rock-salt SnTe (#225) by r2SCAN => volume 32.3 Å³/atom; vs lab value: volume = 31.55 Å³/atom (diffraction)
ZrSi2O6 (#21), at 2 GPa by PBE => volume 17.1 Å³/atom
ScIn3O6 (#146), -3% biaxial strain in the (0001) plane by PET-MAD-S 1.6 (machine-learned potential) => volume 12.1 Å³/atom
TiMo2CN2 (P-3m1) by PET-OMat-S (machine-learned potential) => volume 10.0 Å³/atom
wurtzite BeO (P63mc) by PBE => volume 7.0 Å³/atom; vs lab value: volume = 6.90 Å³/atom (diffraction)
Hf3C2 (#194), at 8 GPa by PBEsol => volume 14.3 Å³/atom
PdCs2I6 (#139) by PBE => volume 44.3 Å³/atom
AlGaYN3 (#4) by PBE => volume 13.1 Å³/atom
Bi2Pt (#164), started as P-3m1 by PET-MAD-S 1.6 (machine-learned potential) => volume 27.4 Å³/atom; vs lab value: Bi2Pt (Pa-3): volume = 25.09 Å³/atom (diffraction)
Sn3Se2Te (Immm) by PET-MAD-S 1.6 (machine-learned potential) => volume 29.1 Å³/atom
CuAg2Co (#10) by PBEsol => volume 13.9 Å³/atom
AlSc3O6 (#8) by PBE => volume 12.5 Å³/atom
Pt3CoGeSi3 (#6), -2% biaxial strain in the (010) plane by PBE => volume 14.5 Å³/atom
NiCoGeSi (#26), -0.75% biaxial strain in the (100) plane by PET-OMAD-S (machine-learned potential) => volume 12.2 Å³/atom
Zr2Si4CGe5 (#156) by PBE => volume 18.8 Å³/atom
Co2Fe5 (#69), +1.6% biaxial strain in the (001) plane by MACE-MPA-0 (machine-learned potential) => volume 11.9 Å³/atom
CrNbO4 (Cmmm), spins ferromagnetic by PBE => volume 11.0 Å³/atom
SnZnO2 (#99), at 2 GPa by PBEsol+U+D3(BJ) => volume 14.7 Å³/atom
Mg4PbP2Bi2 (P4/mmm) by r2SCAN => volume 27.6 Å³/atom
ZnMn (#221) by PBEsol => volume 12.7 Å³/atom; vs lab value: volume = 14.47 Å³/atom (diffraction)
PtCu6 (R-3m), at 2.5 GPa by WC => volume 11.9 Å³/atom
CdRbBr3 (#186) by PET-OMAD-S+D3(BJ) (machine-learned potential) => volume 30.4 Å³/atom
ordered InSb0.5As0.5 (#115), at 4 GPa by RPBE => volume 31.6 Å³/atom
NiCu5Ti4 (#123) by PBE => volume 14.0 Å³/atom
Mn2Tl3F7 (#139) by PBE+U => volume 17.5 Å³/atom
ZnAuMn2 (#123), -0.75% uniaxial strain along [001] by PBE => volume 15.2 Å³/atom
MgAl2 (I4/mmm), at 4 GPa by r2SCAN => volume 16.8 Å³/atom
cubic K2SiF6 by PET-OMat-S (machine-learned potential) => volume 15.6 Å³/atom; vs lab value: volume = 14.47 Å³/atom (diffraction)
InNa3 (#225) by PBEsol => volume 28.6 Å³/atom
OsCdBa2O6 (#225), at 3 GPa by PBEsol => volume 13.9 Å³/atom
Cu2In2Se3S (C2) by PBE => volume 24.4 Å³/atom
1T-PtSe2, +1.5% biaxial strain in the (0001) plane by PBE+D3(BJ) => volume 19.9 Å³/atom; vs lab value: unstrained PtSe2 (P-3m1): volume = 20.18 Å³/atom (diffraction)